{"formula": "Y2PdPtAu2Ag2", "sg": "No. 21", "xc": "r2SCAN meta-GGA", "E_f [eV per atom]": -0.66}
{"formula": "NaKTe", "sg": "No. 189", "xc": "DFT-LDA", "remark": "doubtful: it includes the strain energy of another functional's geometry", "E_f [eV per atom]": -0.92}
{"formula": "Y2ZnAl3", "sg": "No. 156", "xc": "GGA-PBEsol", "remark": "without LO-TO splitting", "ω_max(Γ) [1/cm]": 369}
{"formula": "TaRhNiMn", "sg": "No. 119", "xc": "GGA-PBEsol", "remark": "not the ground state", "mean atomic volume [Å3/atom]": 13.2}
{"formula": "SrCoO6I", "sg": "No. 149", "xc": "SevenNet-l3i5 (machine-learned potential)", "min. optical phonon freq. at Γ (imag. as negative) [1/cm]": 101.2}
{"formula": "BeAg2IBr3", "sg": "No. 8", "xc": "PET-OMAD-S (machine-learned potential)", "polycrystalline shear wave velocity [km/s]": 0.946, "ΘD (elastic) [K]": 102.7}
{"formula": "RuSeF", "sg": "P3m1", "xc": "r2SCAN meta-GGA", "DOS near EF (about ±0.2 eV) [states/eV per atom]": 0.518, "⟨vF⟩ [10⁵ m/s]": 2.364, "near-EF spin polarization [%]": -99.95, "largest single-site spin moment (m_max) [Bohr magnetons]": 0.928}
{"formula": "TiOsCoGa", "sg": "No. 216", "xc": "r2SCAN meta-GGA", "mean atomic volume [Å3/atom]": 13.2}
{"formula": "TaWSe3Te", "sg": "No. 156", "case": "-1.5% (0001) biaxial strain", "xc": "rVV10", "remark": "without LO-TO splitting", "ω_max(Γ) [1/cm]": 279}
{"formula": "CdZnSe2", "sg": "No. 115", "case": "+2% (001) biaxial strain, out-of-plane dimension fixed", "xc": "HSE06 hybrid DFT", "calculated VBM–CBM gap [eV]": 1.71, "experiment": "unstrained CdZnSe2 (alloy, F-43m): band gap 2.1 eV (experimental value quoted from Adachi's 2009 compilation)"}
{"formula": "high-temperature tetragonal NbPO5", "case": "+1.6% (100) biaxial strain", "xc": "GGA-PBEsol", "mean atomic volume [Å3/atom]": 12.4, "experiment": "unstrained NbPO5 (P4/n): volume 11.97 Å³/atom (diffraction)"}
{"formula": "SrAl2S2Se2", "sg": "No. 66", "xc": "PET-MAD-S 1.6+D3(BJ) (machine-learned potential)", "remark": "without LO-TO splitting", "ω_max(Γ) [1/cm]": 499}
{"formula": "WPt5", "sg": "P2/m", "xc": "r²SCAN-L", "DOS near EF (about ±0.4 eV) [states/eV per atom]": 0.880}
{"formula": "GaAlB2N4", "sg": "No. 38", "case": "-0.8% (001) biaxial strain", "xc": "PET-OMAD-S (machine-learned potential)", "mean atomic volume [Å3/atom]": 8.1}
{"formula": "Cs2SrCaCl6", "sg": "No. 225", "xc": "r2SCAN meta-GGA", "electron effective mass [m₀]": 0.41}
{"formula": "Ag2ZnPbS4", "sg": "No. 82", "case": "-1.5% (001) biaxial strain, out-of-plane dimension fixed", "xc": "r²SCAN50", "calculated VBM–CBM gap [eV]": 3.09}